First-principles data

1. AlBN2 (space group P3m1): mBJ computed widest gap in the density of states around E$_F$ 5.647 eV, computed HOMO-LUMO gap 5.647 eV
2. GeTiO$_3$, 2D slab: DFT (LDA) computed widest gap in the density of states around E$_F$ 1.662 eV, computed HOMO-LUMO gap 1.662 eV
3. KSb2 (space group C2/m), Sr substituting for K, 25% Sr: DFT (r2SCAN) computed widest gap in the density of states around E$_F$ 0.249 eV, computed HOMO-LUMO gap 0.000 eV
4. spinel LiZnNbO$_4$, substitutional Ta impurity at the Nb site ($\mathrm{Ta_{Nb}}$), 1 in every 4 substituted: PBE0@PBE computed widest gap in the density of states around E$_F$ 5.741 eV, computed HOMO-LUMO gap 5.741 eV
5. ordered Si$_{0.5}$Ge$_{0.5}$ (space group Imm2, No. 44): DFT-PBE computed widest gap in the density of states around E$_F$ 0.420 eV, computed HOMO-LUMO gap 0.420 eV [measured: Si0.5Ge0.5 (alloy, amorphous): optical gap = 1.45 eV (film, hydrogenated a-Si,Ge:H, about 50 at.% Ge, glow discharge, Tauc plot)]
6. WSSe, 2D slab: revPBE computed widest gap in the density of states around E$_F$ 1.720 eV, computed HOMO-LUMO gap 1.720 eV
7. InGa$_2$Al$_3$P$_6$ (space group Cm, No. 8), substitutional Sn impurity at the Ga site ($\mathrm{Sn_{Ga}}$) (site 2 of 2), 1 in every 6 substituted: DFT (LDA) computed widest gap in the density of states around E$_F$ 1.163 eV, computed HOMO-LUMO gap 0.000 eV
8. ordered Hf$_{0.75}$Zr$_{0.25}$O$_2$ (space group Amm2, No. 38): HSE06@PBE computed widest gap in the density of states around E$_F$ 6.383 eV, computed HOMO-LUMO gap 6.383 eV
9. SnSi$_5$C$_6$ (space group Cm, No. 8), substitutional B impurity at the C site ($\mathrm{B_{C}}$) (site 5 of 6), doped with 5.56% boron: PBE+D3(BJ) computed widest gap in the density of states around E$_F$ 1.826 eV, computed HOMO-LUMO gap 0.000 eV
10. Ga$_5$AlAs$_6$ (space group P3m1, No. 156): HSE06@PBE computed widest gap in the density of states around E$_F$ 1.336 eV, computed HOMO-LUMO gap 1.336 eV
11. hexagonal La2O3 (space group P-3m1), As substituting for O (4-fold site), 1 in 18: hybrid DFT (HSE06) computed widest gap in the density of states around E$_F$ 2.722 eV, computed HOMO-LUMO gap 0.000 eV, total spin magnetic moment of the cell 1 μ_B, highest spin moment of any atom 0.475 μ_B [measured: undoped La2O3 (P-3m1): band gap = 5.34 eV (optical spectra)]
12. BaSnZr$_2$O$_6$ (space group Pmm2, No. 25), substitutional Bi impurity at the Sn site ($\mathrm{Bi_{Sn}}$), 1 in every 4 substituted: DFT (r2SCAN) computed widest gap in the density of states around E$_F$ 2.107 eV, computed HOMO-LUMO gap 0.744 eV